## calcia
DFT-LDA results
G_Hill: 88.51 GPa
Hill-averaged Young's modulus: 216.4 GPa
elastic stiffness constant C11: 264.2 GPa
elastic stiffness constant C12: 63.07 GPa
elastic stiffness constant C44: 81.27 GPa
νH: 0.223
lab value: shear modulus = 80.59 GPa (300 K), Young's modulus = 181 GPa (polycrystal, 273 K), C11 = 221.89 GPa (rock salt, 298 K, sound velocities), C12 = 57.81 GPa (rock salt, 298 K, sound velocities), C44 = 81 GPa (single crystal, single-crystal ultrasonics), Poisson's ratio = 0.223 (rock salt, 273 K, Hill average of single-crystal constants, ultrasonic pulse)

## cadmium silicon diphosphide chalcopyrite, Ge_Cd, substitution level 1/10
PET-OMat-S (machine-learned potential) results
substitutional energy: 1.45 eV